RbKPtTe2 (space group Imm2, #44) by r2SCAN → mean atomic volume 34.1 Å³/atom
Pt4Cu3 (space group I4/mmm, #139) by MEAM (force field) → mean atomic volume 13.7 Å³/atom
SrLa5In6 (space group Immm, #71) by MACE-MPA-0 (machine-learned potential) → mean atomic volume 31.3 Å³/atom
CoMnS3 (space group P2_1/m, #11) by r2SCAN (remark: doubtful) → mean atomic volume 16.3 Å³/atom
tetragonal CaTiO3 (space group I4/mcm, #140) by PBEsol → mean atomic volume 11.1 Å³/atom [measured: volume = 11.76 Å³/atom (298 K, diffraction)]
PtNiRu2 (space group P4mm) by MACE-MPA-0 (machine-learned potential) → mean atomic volume 13.7 Å³/atom
Fe6Ga2B (space group P-62m) by LDA → mean atomic volume 10.5 Å³/atom
RuPt5 (space group P4/mmm) by SevenNet-l3i5 (machine-learned potential) → mean atomic volume 15.5 Å³/atom
Zn4SeSTe2 (space group I-4, #82) by PBEsol0 → mean atomic volume 24.0 Å³/atom
Ta4FeCo (space group I422, #97) by SevenNet-0 (machine-learned potential) → mean atomic volume 15.6 Å³/atom
Os2B3 (space group P6_3/mmc, #194) by PET-MAD-S 1.6 (machine-learned potential) → mean atomic volume 9.6 Å³/atom
RuGeSi (space group P4/nmm, #129) by PBEsol → mean atomic volume 15.0 Å³/atom
CoPtNi2SiGe (space group Imm2, #44) by r2SCAN → mean atomic volume 12.3 Å³/atom
SrTaIr (space group P4/nmm, #129) by PBEsol → mean atomic volume 24.9 Å³/atom
CdSe (space group P4_2/mnm, #136) by PBEsol → mean atomic volume 29.6 Å³/atom [measured: CdSe (P63mc): volume = 28.05 Å³/atom (diffraction)]
CsKIn3 (space group I4/mmm, #139) by PET-OMat-S (machine-learned potential) → mean atomic volume 40.8 Å³/atom